DFT results

Compound & Space group & System & experimental value & Method & Remark & Result \\
\hline
PtRh2Y3 & P4/mmm & - & - & HSE06 & doubtful & density of states within about 0.2 eV of the Fermi level 0.406 states/eV per atom \\
moganite (SiO2) & C2/c & -1.6% biaxial strain in the (010) plane & unstrained SiO2 (C2/c): volume = 12.67 Å³/atom (298 K, diffraction) & non-SCC DFTB (tight binding) & - & volume 12.1 Å³/atom \\
wurtzite aluminum arsenide & - & +2% uniaxial strain along [0001] & unstrained AlAs (zinc blende, F-43m): electron mass = 0.71 m_e (density-of-states) & rSCAN & - & electron effective mass 0.30 m_e \\
Hg3Cd5S8 & P3m1 & - & - & r2SCAN & - & computed band gap 0.64 eV \\
TiSn & P63/mmc & - & - & vdW-DF-cx & - & volume 26.7 Å³/atom \\
GaV2Si & P63/mmc & - & - & PBEsol & - & elastic constant C33 191.5 GPa; elastic constant C44 133.4 GPa; Poisson's ratio (Hill average) 0.325 \\
orthorhombic perovskite calcium titanate & - & - & band gap = 3.5 eV (perovskite, approximate) & r2SCAN+SOC & - & computed band gap 2.81 eV \\
LuNi5 & P6/mmm & - & - & HSE06 & - & computed band gap 0.00 eV \\
nickel oxide (NiO) & Fm-3m & -0.8% biaxial strain in the (001) plane & unstrained NiO (Fm-3m): band gap = 3.55 eV (dip-coated, fired at 400 C) & HSEsol & not the ground state & computed band gap 2.71 eV \\
NiBa3O4 & R-3c & - & - & PBEsol+DMFT & - & largest lasting moment of a d shell in the paramagnet 1.878 μB; largest instantaneous moment of a d shell 1.923 μB \\
Sn2SiGe2 & Cm & - & - & r2SCAN & - & lattice constant a 21.97 Å; lattice constant b 4.223 Å; lattice constant c 5.979 Å; density 5.104 g/cm³; mean distance to the nearest neighbour 2.504 Å; β of the conventional cell 105.5 ° \\
RhV3Ti2 & R-3m & on the lattice of Hf2V3Rh & - & HSE06 & - & computed band gap 0.00 eV \\